DFT results

According to revPBE, Eu3Sb4S9 (#62) (remark: it relaxed far from the starting structure) has an average volume per atom of 26.5 Å³ per atom. In experiments on it, the volume is 24.77 Å³/atom (diffraction).
At the AM05 level, hübnerite (manganese tungsten oxide) shows an average volume per atom of 11.2 Å³ per atom. Measurements on it find a volume of 11.50 Å³/atom (diffraction).
According to RPBE, ThSi2 (P6/mmm) has an average volume per atom of 20.8 Å³ per atom. Measurements on it find a volume of 20.38 Å³/atom (diffraction).
At the B3LYP level, SnGa4Ba4Se12 (#114) shows an average volume per atom of 31.5 Å³ per atom. As measured, SnGa4Ba4Se12 (P-421c) has a volume of 28.69 Å³/atom (153 K, diffraction).
At the PBE+D3 level, CeB4 (cerium tetraboride) (#127) shows an average volume per atom of 10.2 Å³ per atom. As measured, CeB4 (P4/mbm) has a volume of 10.64 Å³/atom (diffraction).
At the vdW-DF3-opt2 level, BaZnOS (Cmcm) shows an average volume per atom of 19.2 Å³ per atom. Experiment gives it a volume of 19.47 Å³/atom (240 K, diffraction).
According to PBEsol, RhGa3 (P42/mnm) has an average volume per atom of 17.1 Å³ per atom. Experimentally, RhGa3 (Cmc21) has a volume of 15.56 Å³/atom (diffraction).
According to AM05, diamond-cubic Ge (Fd-3m) has an average volume per atom of 22.9 Å³ per atom. In experiments on Ge (Fd-3m), the volume is 22.63 Å³/atom (298 K, diffraction).
According to rVV10, TlBiS2 (thallium bismuth disulfide) (#166) has an average volume per atom of 27.9 Å³ per atom. In the lab, it shows a volume of 26.59 Å³/atom (295 K, diffraction).
At the SCAN level, cubic barium metastannate shows an average volume per atom of 14.1 Å³ per atom. As measured, it has a volume of 13.87 Å³/atom (diffraction).
At the HSEsol level, BiPS4 (bismuth tetrathiophosphate) (#73) shows an average volume per atom of 23.6 Å³ per atom. When it is measured, the volume is 24.13 Å³/atom (diffraction).
At the vdW-DF-cx level, rhombohedral bismuth(III) iodide shows an average volume per atom of 42.2 Å³ per atom. Experimentally, BiI3 (R-3) has a volume of 42.23 Å³/atom (diffraction).
According to RPBE, CsSbS2 (#14) has an average volume per atom of 46.6 Å³ per atom. In experiments on CsSbS2 (P21/c), the volume is 32.64 Å³/atom (diffraction).
According to AM05, D023 hafnium trialuminide has an average volume per atom of 16.8 Å³ per atom.
At the r2SCAN+rVV10 level, C15 Laves phase V2Ta shows an average volume per atom of 14.8 Å³ per atom. When V2Ta (Fd-3m) is measured, the volume is 15.29 Å³/atom (diffraction).
According to HSEsol, c-trizirconium tetranitride has an average volume per atom of 10.7 Å³ per atom. When it is measured, the volume is 10.94 Å³/atom (diffraction).